Simulation summary

As measured, LaAlO3 (R-3c) has a = 3.791 Å (perovskite, 298 K, pseudocubic) and a density of 6.51 g/cm³ (rhombohedral perovskite).
Task: estimate the PBEsol result for rhombohedral lanthanum aluminate (#167).
Answer: unit-cell parameter a 5.353 Å, length of lattice vector c 13.04 Å, density ρ 6.583 g/cm3 and average nearest-neighbor distance 2.016 Å

Q: What does PBEsol give for Lu$_{2}$VAsO$_{8}$ (#119)?
A: The density ρ is 6.587 g/cm3, the average nearest-neighbor distance is 1.798 Å, the unit-cell parameter a is 6.995 Å, the length of lattice vector c is 6.221 Å, the mean V–neighbor distance (4 nearest neighbors) is 1.709 Å and the mean As–neighbor distance (4 nearest neighbors) is 1.708 Å.

When PtAs2 (Pa-3) is measured, the Debye temperature is 325 K (approximate).
Q: What does PET-OMAD-S (machine-learned potential) give for sperrylite (platinum diarsenide)?
A: The longitudinal acoustic velocity (polycrystalline average) is 4.797 km/s, the transverse sound velocity v$_{t}$ of the polycrystalline aggregate is 2.688 km/s and the elastic Debye temperature θ$_{D}$ is 340.3 K.

Task: estimate the PBEsol result for blue gold (AuIn$_{2}$) (uniaxial [001] strain of +1%).
Answer: density of states N(E) averaged over approximately E$_{F}$ ± 0.2 eV 0.343 states/eV per atom, Fermi velocity averaged over the Fermi surface 11.53 10⁵ m/s, direction-averaged ω$_{p}$ 7.371 eV, ω$_{p}$ (basal plane) 7.329 eV, intraband plasma energy for polarisation parallel to the c axis 7.455 eV and orientation-averaged ρλ product 11.21 10⁻¹⁶ Ω m²

Task: estimate the PBEsol result for CdHgS2 (P-4m2).
Answer: density ρ 6.224 g/cm3, average nearest-neighbor distance 2.532 Å, mean Hg–neighbor distance (4 nearest neighbors) 2.548 Å and mean Cd–neighbor distance (4 nearest neighbors) 2.527 Å

As measured, Y (P63/mmc) has a shear modulus of 25.8 GPa (hcp), a Young's modulus of 63.5 GPa (hexagonal), a C11 of 77.9 GPa, a C12 of 29.3 GPa (hexagonal, single crystal, 75 K), a C13 of 21 GPa and a C33 of 76.9 GPa (295 K, measured values compiled by Hearmon).
Q: What does PET-MAD-S 1.6 (machine-learned potential) give for hcp yttrium?
A: The G$_{VRH}$ is 22.66 GPa, the VRH-averaged elastic modulus E is 56.68 GPa, the C11 is 72.32 GPa, the C12 is 23.84 GPa, the C13 is 22.36 GPa and the C33 is 60.45 GPa.

Q: What does RPBE give for BaAlGe (#187)?
A: The density of states N(E) averaged over approximately E$_{F}$ ± 0.2 eV is 0.535 states/eV per atom and the Fermi velocity averaged over the Fermi surface is 4.478 10⁵ m/s.

Experiment gives unstrained GaAs (F-43m) a thermal conductivity of 0.44 W/(cm K), or 44 W/(m K).
Task: estimate the PBEsol result for GaAs (gallium arsenide) ([110], [001] shear strain component = +2.25%).
Answer: frequency of the lowest Γ-point optical mode (negative values denote imaginary frequencies) 264.6 cm^-1, lattice thermal conductivity at 300 K, averaged over x, y and z 35.81 W/mK and average κ$_{L}$ at 300 K (isotopically pure) 36.54 W/mK

Q: What does r²SCAN give for WSiC2 (P3m1)?
A: The bulk modulus B$_{0}$ is 235 GPa.

Task: estimate the PET-MAD-S 1.6 (machine-learned potential) result for TiAgAl2 (P-6m2) (remark: without LO-TO splitting).
Answer: ω$_{max}$(Γ) 331 cm^-1

Q: What does GW (G0W0 from PBE) give for InB$_{3}$N$_{4}$ (#215)?
A: The theoretical band gap is 4.57 eV.

Q: What does PET-OMat-S (machine-learned potential) give for Ag$_{2}$AuGe (#216)?
A: The formation energy is 0.04 eV per atom.